Calculations on SrWN3 (P1) (at 300 K) with r2SCAN yield an a-axis phonon thermal conductivity κph of 9.4 W/mK, a b-direction phonon thermal conductivity kph of 5.3 W/mK and a κL,c of 5.2 W/mK. With r2SCAN, we obtain for LiBiF4 (I41/a) a hole Fröhlich coupling constant of 10 and a Fröhlich α for electrons of 6.5. With r2SCAN, we obtain for TiMnCoSi (F-43m) an electronic part of the relative permittivity (εel) of 28.4, a lattice contribution to the permittivity ε_latt of 24.6, an index of refraction (n) of 5.33, a birefringence δ of 0.000, a reflectance R (hν < Eg) of 0.468 and an electronic part of the polarisability (αel) of 9.84 Å³ per formula unit. Calculations on AsSe2 (C2) with r²SCAN and r²SCAN+rVV10 (remark: signs depend on the cell's orientation) yield an electro-optic tensor element r63 of 0.33 pm/V and an electro-optic tensor element r61 of -0.21 pm/V. With r2SCAN, we obtain for BaMo2O4(PO4)2 (P21/c) (at a temperature of 600 K) an a-axis lattice thermal conductivity of a single 100 nm grain of 1.8 W/mK, a lattice thermal conductivity along the b axis within a single 100 nm grain of 0.99 W/mK and a κL ∥ c (within one 100 nm grain) of 1.0 W/mK. With r2SCAN, we obtain for Na2TiSi4O11 (I4/m) (remark: has imaginary modes) a most imaginary phonon frequency of -390 cm⁻¹, an ω_max of 1169 cm⁻¹ and a highest zone-center longitudinal optical phonon frequency of 1169 cm⁻¹. With HSE06+SOC, we obtain for electrons in SrHCl (P4/nmm) a S (900 K, doping 1e+18 cm⁻³) of -560 μV K⁻¹, a S (900 K, doping 1e+19 cm⁻³) of -363 μV K⁻¹ and a S (900 K, doping 1e+20 cm⁻³) of -178 μV K⁻¹. With HSE06+SOC, we obtain for n-type conduction in K2S3 (dipotassium trisulfide) (Cmc21) a S (300 K, doping 1e+18 cm⁻³) of -488 μV K⁻¹, a S (300 K, doping 1e+19 cm⁻³) of -293 μV K⁻¹, a S (300 K, doping 1e+20 cm⁻³) of -122 μV K⁻¹ and a S (300 K, doping 1e+21 cm⁻³) of -27 μV K⁻¹. Calculations on AsTeSe (C2/m) with r²SCAN+rVV10 (remark: has imaginary modes) yield a most imaginary phonon frequency of -53 cm⁻¹, an ω_max of 281 cm⁻¹ and a highest zone-center longitudinal optical phonon frequency of 279 cm⁻¹. Calculations on 9R-barium ruthenium trioxide with PBEsol+U (remark: without LO-TO splitting) yield a highest-frequency Γ mode without LO–TO splitting of 674 cm⁻¹. In the lab, it shows a highest zone-centre phonon of 625 cm⁻¹ (9-layer polytype, single crystal, 300 K, Raman scattering). Calculations on ErNi4B (P6/mmm) with r2SCAN yield an a-axis resistivity at 300 K of 29 μΩ cm and a resistivity parallel to c at 300 K of 10 μΩ cm. Calculations on Li4Sr3Si2N6 (C2/m) (at a temperature of 600 K) with r2SCAN yield a frequency at which the normalised accumulated lattice thermal conductivity for 100 nm crystallites reaches 50% of 93 cm⁻¹ and a frequency at which the normalised accumulated lattice thermal conductivity for 100 nm crystallites reaches 90% of 565 cm⁻¹.